DFT results

- 4H-PbI2 (space group #186): hybrid DFT (HSE06) calculated largest energy gap near the Fermi level 2.985 eV, calculated electronic gap between occupied and empty levels 2.985 eV [measured: PbI2 (P63mc): band gap 2.44 eV (nanostructure, 27 nm, band-edge photoluminescence peak wavelength)]
- RuCaO4 (space group #141): N12 calculated largest energy gap near the Fermi level 0.612 eV, calculated electronic gap between occupied and empty levels 0.612 eV
- RuSr2NaO6 (space group #14), neutral O-site vacancy (VO) (site 2 of 3), 40-atom supercell: DFT (PBEsol) calculated largest energy gap near the Fermi level 0.381 eV, calculated electronic gap between occupied and empty levels 0.000 eV
- SnTiZrS6 (space group #156): HSE03 calculated largest energy gap near the Fermi level 1.060 eV, calculated electronic gap between occupied and empty levels 1.060 eV
- ZnCu2I4 (space group #111): DFT (PBEsol) calculated largest energy gap near the Fermi level 1.403 eV, calculated electronic gap between occupied and empty levels 1.403 eV [measured: ZnCu2I4 (I-42m): band gap 3.1 eV (film, optical absorption)]
- LiF2H (space group #194), neutral Li-site vacancy (VLi), 32-atom supercell: DFT (PBEsol) calculated largest energy gap near the Fermi level 8.088 eV, calculated electronic gap between occupied and empty levels 0.000 eV
- Al3In2P2As3 (space group #5), neutral native P interstitial (P_i), 30-atom supercell: LC-ωPBE calculated largest energy gap near the Fermi level 5.262 eV, calculated electronic gap between occupied and empty levels 5.262 eV, net spin magnetisation per cell 1 Bohr magnetons, largest local spin magnetic moment μ_spin 0.346 Bohr magnetons
- Hf2S3Se (space group #156): HSE12 calculated largest energy gap near the Fermi level 1.627 eV, calculated electronic gap between occupied and empty levels 1.627 eV
- InLaF6 (space group #225), Cl at the F position (ClF), 1 out of 24: DD-r2SCANH calculated largest energy gap near the Fermi level 10.00 eV, calculated electronic gap between occupied and empty levels 10.00 eV
- Cd4HgS3Se2 (space group Cm): r2SCAN0 calculated largest energy gap near the Fermi level 2.160 eV, calculated electronic gap between occupied and empty levels 2.160 eV
- Sc5Y3N8 (space group #6), neutral Sc-site vacancy (VSc) (site 1 of 5), 32-atom supercell: hybrid DFT (HSE06) (remark: doubtful: the moment doesn't fit the electron count, so bands are partly filled on this k-mesh) calculated largest energy gap near the Fermi level 0.556 eV, calculated electronic gap between occupied and empty levels 0.000 eV, net spin magnetisation per cell 1.5 Bohr magnetons, largest local spin magnetic moment μ_spin 0.398 Bohr magnetons
- Sn3Hf2S10 (space group #164), neutral Hf-site vacancy (VHf), 45-atom supercell: HSE06+D3(BJ) calculated largest energy gap near the Fermi level 1.688 eV, calculated electronic gap between occupied and empty levels 1.688 eV
- ZrOTe (space group #129): r2SCAN+D3(BJ) calculated largest energy gap near the Fermi level 0.861 eV, calculated electronic gap between occupied and empty levels 0.861 eV
- NbInO4 (space group #13), Mo at the In position (MoIn), 1 out of 4: hybrid DFT (HSE06) (remark: doubtful) calculated largest energy gap near the Fermi level 2.193 eV
- BiZn2SbO6 (space group #148), neutral Zn-site vacancy (VZn), 40-atom supercell: DFT (r2SCAN) calculated largest energy gap near the Fermi level 2.705 eV, calculated electronic gap between occupied and empty levels 0.000 eV
- pseudobrookite-type Ti2MgO5: hybrid DFT (HSE06) calculated largest energy gap near the Fermi level 4.484 eV, calculated electronic gap between occupied and empty levels 4.484 eV [measured: band gap 3.6 eV (298 K)]